Formula  Space group  System  measured  Method  Result
CuSiAsS  #160  (11-20) surface, 7.5 Å film  -  HISS  E<sub>vac</sub> − E<sub>VBM</sub> 6.10 eV
PbCdRb<sub>2</sub>  #63  -  -  PET-OMat-S (machine-learned potential)  ΔH<sub>f</sub> -0.17 eV per atom
GaTi<sub>2</sub>N  #160  (11-20) surface, 7.4 Å film  -  HISS  WF 3.18 eV
SnCaO<sub>3</sub>  #62  (100) surface, 5.7 Å film  SnCaO3 (Pnma): ionisation energy 8.305 eV (film, 12 nm, in situ UPS)  N12  E<sub>vac</sub> − E<sub>VBM</sub> 5.47 eV